When cubic V<sub>2</sub>TiO<sub>7</sub> in Pa-3 is calculated with DFT-r2SCAN, the K<sub>0</sub> is 68 GPa.

In experiments on Hg2GeSe4 (I-4), the volume is 25.87 Å³/atom (150 K, diffraction). We ran r2SCAN+rVV10 on tetragonal Hg<sub>2</sub>GeSe<sub>4</sub> in I-4 and found that its average volume per atom is 26.4 A^3/atom.

When MgSiO3 (Cmcm) is measured, the bulk modulus is 205.4 GPa (post-perovskite, zero-pressure value from equation-of-state fit to high-pressure data, laser-heated diamond anvil cell). When magnesium metasilicate post-perovskite is calculated with DFT-r2SCAN, the K<sub>0</sub> is 225 GPa.

We ran DFT-r2SCAN on the (013) surface of Ag2NiF6 in P21/c and found that its electron work function is 7.08 eV.

As measured, Ca2BN2F (Pnma) has a volume of 13.91 Å³/atom (diffraction). When orthorhombic Ca<sub>2</sub>BN<sub>2</sub>F in Pnma is calculated with DFT-r2SCAN, the average volume per atom is 13.8 A^3/atom.

We ran rev-vdW-DF2 on tetragonal Zr<sub>2</sub>SiAsPo<sub>2</sub> in P-4m2 and found that its ρ is 7.90 g/cc and its density of states at the Fermi level is 0.26 per eV per atom.

We ran r2SCAN+rVV10, with independent particles on orthorhombic Zr<sub>2</sub>HfO in Pnna and found that its k (film, λ = 193 nm) is 1.91, its n<sub>film</sub>(193 nm) is 1.44 and its film thickness required to reach an optical density of 3 at 193 nm is 57 nm.

We ran DFT-r2SCAN on monoclinic ScB<sub>3</sub>O<sub>6</sub> in C2 (remark: without LO-TO splitting) and found that its maximum zone-center phonon frequency (no LO-TO splitting) is 1525 cm⁻¹.